formula & symmetry & system & method & calculated smallest direct gap [eV] & experiment \\
\hline
monoclinic ZrO$_2$ & P2$_1$/c & +2.25% (001) biaxial strain, out-of-plane dimension fixed & HSE06@PBE & 5.606 & unstrained ZrO2 (monoclinic, P21/c): smallest direct gap 5.3 eV (electron energy loss spectroscopy) \\
Cu4SiCS6 & C2 & - & optB88-vdW & 0.827 & - \\
Mg2CdZnO4 & P3m1 & at 3 GPa & GW (G₀W₀@PBEsol) & 2.203 & - \\
Zn$_3$MgO$_4$ & R$\bar{3}$m & - & PBEsol+U & 1.890 & Mg0.25Zn0.75O (alloy, wurtzite, P63mc): band gap 3.8 eV (film, 300 K, optical absorption) \\
ZrS2 & - & sheet & HSE06@PBE & 2.873 & - \\
Li2TaNbO6 & R-3 & +1% biaxial strain in the (0001) plane & HSE06@PBE & 4.792 & - \\
GeSi$_7$C$_8$ & P3m1 & +0.75% uniaxial strain parallel to [0001] & HSE06@PBE & 4.372 & - \\
cubic perovskite CsCdF3 & Pm-3m & - & DFT-PBE & 4.135 & - \\
Al$_2$GaN$_3$ & Cm & -3.6% uniaxial strain parallel to [100] & GLLB-SC & 4.942 & Al2GaN3 (alloy, P63mc): band gap 4.87 eV (film, optical transmittance and reflectance) \\
Sr2AlTaO6 & P4/mmm & +0.5% uniaxial strain along [100] & HSE06@PBE & 3.570 & - \\
Hf$_3$Si$_3$N$_8$ & C2 & pressurized to 10 GPa & GLLB-SC & 3.542 & - \\
GeSi2 & P-3m1 & -1% biaxial strain in the (0001) plane & GW (G₀W₀@PBEsol) & 1.934 & - \\
wurtzite ZnTe & P6$_3$mc & - & PBE0@PBE & 2.915 & ZnTe (P63mc): band gap 2.3 eV (nanostructure, micro-photoluminescence of single nanowires at room temperature) \\
Cu$_2$CsI$_3$ & Cmcm & - & hybrid DFT (HSE06) & 3.603 & - \\
GeO$_2$ & Pa$\bar{3}$ & - & DFT-PBE & 0.797 & GeO2 (rutile, P42/mnm): band gap 4.68 eV (10 K, optical absorption) \\
Sc$_2$Ge$_2$S$_5$ & P$\bar{3}$m1 & - & hybrid DFT (HSE06) & 1.375 & - \\